Calculated properties

Pt2SiGe in Pmc21, +1% biaxial strain in the (001) plane by DFT-PBE → a-axis length 3.726 angstrom, lattice constant b 6.163 angstrom, c 5.686 angstrom, density 12.48 g/cm3, mean NN distance 2.450 angstrom, minimum first-shell coordination distance d_min of Pt 2.399 angstrom
LaLuAl2O6 in Imm2 by DFT-PBEsol → a-axis length 5.295 angstrom, lattice constant b 7.471 angstrom, c 5.298 angstrom, density 7.349 g/cm3, mean NN distance 1.978 angstrom
CdZnO2 in Cm by DFT-PBE → a-axis length 12.64 angstrom, lattice constant b 3.444 angstrom, c 8.289 angstrom, density 5.972 g/cm3, mean NN distance 2.071 angstrom, interaxial angle β in the conventional cell 104.2 degrees
D022-TiGa3, -3% uniaxial deformation along [110] by DFT-PBE → a-axis length 3.749 angstrom, c 8.874 angstrom, density 6.848 g/cm3, mean NN distance 2.608 angstrom, minimum first-shell coordination distance d_min of Ti 2.608 angstrom, maximum first-shell Ti–neighbour separation r_max 2.904 angstrom [experiment: unstrained TiGa3 (D022, I4/mmm): a = 3.789, c = 8.734 Å]
Ti4Al2CN in P-3m1, #164 by DFT-PBEsol → a-axis length 3.005 angstrom, c 13.56 angstrom, density 4.251 g/cm3, mean NN distance 2.264 angstrom, minimum first-shell coordination distance d_min of C 2.082 angstrom, maximum first-shell C–neighbour separation r_max 2.082 angstrom [experiment: Ti2AlC0.5N0.5 (alloy, 211 MAX phase, P63/mmc): density 4.2 g/cm³]
Sc5AlN6 in C2/m, #12 by DFT-PBE → a-axis length 9.924 angstrom, lattice constant b 4.469 angstrom, c 6.280 angstrom, density 4.219 g/cm3, mean NN distance 2.187 angstrom, interaxial angle β in the conventional cell 108.4 degrees
ScSbSeTe2 in P21/m, #11, -4.5% equibiaxial strain in (001) by r2SCAN+D3(BJ) → a-axis length 7.052 angstrom, lattice constant b 3.868 angstrom, c 10.84 angstrom, density 5.793 g/cm3, mean NN distance 2.751 angstrom, minimum first-shell coordination distance d_min of Sc 2.671 angstrom
BiSb3S2Te4 in R3m, #160, +2.4% equibiaxial strain in (001) by PBE+D3(BJ) → a-axis length 4.280 angstrom, c 56.06 angstrom, density 6.433 g/cm3, mean NN distance 2.940 angstrom, minimum first-shell coordination distance d_min of S 2.749 angstrom, maximum first-shell S–neighbour separation r_max 2.795 angstrom
TaWN2 in Pmm2, #25, +0.5% equibiaxial strain in (010) by DFT-PBEsol → a-axis length 2.876 angstrom, lattice constant b 2.880 angstrom, c 5.022 angstrom, density 15.68 g/cm3, mean NN distance 2.200 angstrom, minimum first-shell coordination distance d_min of W 2.194 angstrom
Cu2ZrPd in P4/mmm, #123 by DFT-PBEsol → a-axis length 4.218 angstrom, c 3.319 angstrom, density 9.133 g/cm3, mean NN distance 2.684 angstrom
La2ScAlO6 in P4/mmm, #123, 6 GPa by DFT-PBE → a-axis length 3.930 angstrom, c 7.725 angstrom, density 6.203 g/cm3, mean NN distance 2.068 angstrom, minimum first-shell coordination distance d_min of Al 1.810 angstrom, maximum first-shell Al–neighbour separation r_max 1.965 angstrom
WCr3O12 in Pm, #6, -1.5% equibiaxial strain in (001) by rVV10 → a-axis length 4.052 angstrom, lattice constant b 3.471 angstrom, c 13.81 angstrom, density 4.545 g/cm3, mean NN distance 1.686 angstrom, minimum first-shell coordination distance d_min of W 1.716 angstrom
Ni6MnO8 in R-3m, #166 by DFT-PBE → a-axis length 5.895 angstrom, c 14.37 angstrom, density 6.165 g/cm3, mean NN distance 2.000 angstrom
Mn2SeTe in Cm, +2% biaxial strain in the (010) plane by DFT-PBEsol → a-axis length 7.290 angstrom, lattice constant b 4.135 angstrom, c 7.200 angstrom, density 5.065 g/cm3, mean NN distance 2.516 angstrom, minimum first-shell coordination distance d_min of Te 2.653 angstrom
Ag2InNbO5 in P4mm by DFT-r2SCAN → a-axis length 3.987 angstrom, c 8.171 angstrom, density 6.437 g/cm3, mean NN distance 2.090 angstrom
Fe2PtNi in Pmmm by DFT-PBEsol → a-axis length 2.618 angstrom, lattice constant b 3.626 angstrom, c 5.163 angstrom, density 12.38 g/cm3, mean NN distance 2.490 angstrom
Mg3P2 in Pn-3m, +0.75% biaxial strain in the (111) plane by DFT-PBE → a-axis length 6.042 angstrom, density 2.031 g/cm3, mean NN distance 2.607 angstrom, minimum first-shell coordination distance d_min of P 2.605 angstrom, maximum first-shell P–neighbour separation r_max 2.625 angstrom, lattice strain Δd/d_0 of the (111) planes -0.424 % [experiment: unstrained Mg3P2 (Pn-3m): a = 5.92 Å (diffraction); unstrained Mg3P2 (anti-Mn2O3 type, Ia-3): density 2.06 g/cm³ (298 K)]
Pb5SSe4 in I4/mmm by DFT-PBEsol → a-axis length 4.290 angstrom, c 30.31 angstrom, density 8.239 g/cm3, mean NN distance 3.006 angstrom, minimum first-shell coordination distance d_min of Pb 2.956 angstrom, maximum first-shell Pb–neighbour separation r_max 3.079 angstrom
hexagonal WC in P-6m2 by DFT-PBEsol → a-axis length 2.901 angstrom, c 2.831 angstrom, density 15.76 g/cm3, mean NN distance 2.193 angstrom, minimum first-shell coordination distance d_min of W 2.193 angstrom, maximum first-shell W–neighbour separation r_max 2.193 angstrom [experiment: a = 2.906, c = 2.837 Å (hexagonal WC, ceramic, X-ray diffraction), density 15630 kg/m³ (hexagonal)]
Sn2SSe3 in P3m1, #156, 6 GPa by PBE+D3(BJ) → a-axis length 3.719 angstrom, c 10.96 angstrom, density 6.405 g/cm3, mean NN distance 2.644 angstrom, minimum first-shell coordination distance d_min of Sn 2.585 angstrom, maximum first-shell Sn–neighbour separation r_max 2.679 angstrom
CoSn2 (cobalt distannide) in I4/mcm, #140, +3% equibiaxial strain in (001) by DFT-PBEsol → a-axis length 6.467 angstrom, c 5.311 angstrom, density 8.864 g/cm3, mean NN distance 2.720 angstrom, minimum first-shell coordination distance d_min of Co 2.655 angstrom, maximum first-shell Co–neighbour separation r_max 2.753 angstrom [experiment: unstrained CoSn2 (I4/mcm): a = 6.365, c = 5.457 Å (diffraction)]
Al8P3As5 in R3m, #160 by DFT-PBEsol → a-axis length 3.961 angstrom, c 77.62 angstrom, density 3.228 g/cm3, mean NN distance 2.410 angstrom, minimum first-shell coordination distance d_min of As 2.439 angstrom, maximum first-shell As–neighbour separation r_max 2.458 angstrom
Ti3VO8 in C2/m, #12, +0.75% equibiaxial strain in (100) by DFT-PBEsol → a-axis length 9.070 angstrom, lattice constant b 5.870 angstrom, c 4.612 angstrom, density 4.362 g/cm3, mean NN distance 1.927 angstrom, minimum first-shell coordination distance d_min of Ti 1.936 angstrom
L12 trinickel silicide, 5 GPa by DFT-PBEsol → a-axis length 3.438 angstrom, density 8.343 g/cm3, mean NN distance 2.431 angstrom, minimum first-shell coordination distance d_min of Si 2.431 angstrom, maximum first-shell Si–neighbour separation r_max 2.431 angstrom, volume change -1.981 % [experiment: Ni3Si (cubic, Pm-3m) at ambient pressure: density 7.87 g/cm³ (calculated from X-ray lattice constants); Ni3Si (L1_2, Pm-3m) at ambient pressure: a = 3.5 Å]